Computed values

HSE06+D3 predicts that Nb2Te9 (C2/c) has a calculated smallest direct gap of 1.066 eV. GGA-PBEsol gives CsKNa2Mg4Bi4 (I4mm, #107) a calculated smallest direct gap of 0.229 eV. DD-r²SCANH predicts that CsUO3Br (P2_1/m, #11) has a calculated smallest direct gap of 4.995 eV. GGA-PBEsol predicts that AgGaSe2 (P4_2/m, #84) (at the lattice parameters of AgAlSe2) has a calculated smallest direct gap of 2.223 eV. In the lab, unstrained AgGaSe2 (chalcopyrite, I-42d) shows a band gap of 1.85 eV. non-SCC DFTB+LJ (tight binding) predicts that C26H16O2 (P2_1/c, #14) (+3% equibiaxial strain in (010)) has a calculated smallest direct gap of 2.500 eV. HSE12s predicts that HfSn2ZrS8 (C2/m, #12) has a calculated smallest direct gap of 1.267 eV. HSE gives Fr2NiH4 (I4/mmm) a calculated smallest direct gap of 2.664 eV, a shear modulus (VRH average) of 5.14 GPa, a VRH Young's modulus of 13.52 GPa, an elastic modulus C11 of 16.46 GPa, an elastic modulus C12 of 9.34 GPa and an elastic modulus C13 of 8.30 GPa. r²SCAN+D4 gives C7H8N4S (P2_1, #4) a calculated smallest direct gap of 3.027 eV. DD-RSH-CAM+SOC predicts that RuN3O3I (P6_3mc, #186) (at the lattice parameters of RuN3O3Br) has a calculated smallest direct gap of 2.985 eV. HSE12 gives TlGaSeTe (R3m, #160) a calculated smallest direct gap of 0.262 eV. evGW0@PBEsol gives In2Al3PAs4 (Imm2, #44) a calculated smallest direct gap of 1.848 eV. HSE06+D3 gives SbSe2 (C2/m, #12) a calculated smallest direct gap of 1.365 eV. LDA gives C6H8B2O4 (P-1) a calculated smallest direct gap of 3.235 eV. GGA-PBEsol predicts that cubic K2TeCl6 has a calculated smallest direct gap of 2.669 eV. HSE06+D3 gives GeBr3 (R-3, #148) (at the lattice parameters of SiBr3) a calculated smallest direct gap of 3.918 eV. SCAN0 gives Cd2Hg8Se3STe6 (Pm, #6) a calculated smallest direct gap of 0.466 eV. BLYP gives MgGeIn2Ga2O8 (Cm, #8) a calculated smallest direct gap of 2.093 eV. HSE predicts that Sr3MoO6 (C2/m, #12) has a calculated smallest direct gap of 3.851 eV and a median of the optical transition energies of 9.238 eV. PBE0@PBE gives Sr2SnZr3O9 (P4/mmm, #123) a calculated smallest direct gap of 4.752 eV. SCAN predicts that SiGe (P-4m2, #115) (+1.5% equibiaxial strain in (100)) has a calculated smallest direct gap of 0.610 eV. HSE gives GaInPAs (Pmm2, #25) (external pressure of 1 GPa) a calculated smallest direct gap of 1.225 eV. HSE gives orthorhombic Bi2Se3 (Pnma) a calculated smallest direct gap of 1.515 eV. Experimentally, Bi2Se3 (tetradymite, R-3m) has a band gap of 0.27 eV (298 K). r²SCAN0 predicts that K2CdGe (Cmcm, #63) has a calculated smallest direct gap of 1.478 eV. DD-PBE0 gives NaAg2GaCl6 (R3, #146) (at the lattice parameters of NaAg2InCl6) a calculated smallest direct gap of 4.106 eV. HSE predicts that Sr4Zr3O10 (I4/mmm, #139) has a calculated smallest direct gap of 5.103 eV and a median of the optical transition energies of 10.15 eV. HSE03 gives Cs2Hg2Te3 (C2/m) (+4.5% shear strain between [100] and [010]) a calculated smallest direct gap of 0.812 eV. BEEF-vdW predicts that Mg2Cd3Hg3Se2Te6 (P1, #1) has a calculated smallest direct gap of 0.246 eV. rVV10 predicts that C10H7F2N3O (P-1) (at 2 GPa) has a calculated smallest direct gap of 2.836 eV. GGA-PBEsol gives MgCu2SiTe4 (I-42m, #121) a calculated smallest direct gap of 0.686 eV. LDA predicts that CsInCl3 (R-3, #148) has a calculated smallest direct gap of 1.889 eV. In the lab, CsInCl3 (charge-ordered distorted double perovskite, I4/m) shows an optical gap of 2.9 eV (300 K, optical absorbance in diamond anvil cell). M08-SO predicts that CdTiO3 (Pnma) (-0.8% uniaxial strain along [001]) has a calculated smallest direct gap of 7.075 eV and a median of the optical transition energies of 10.99 eV. As measured, unstrained CdTiO3 (Pnma) has a band gap of 2.8 eV (powder, diffuse reflectance). HSE gives GaAl4N2P3 (I-4m2, #119) a calculated smallest direct gap of 0.603 eV.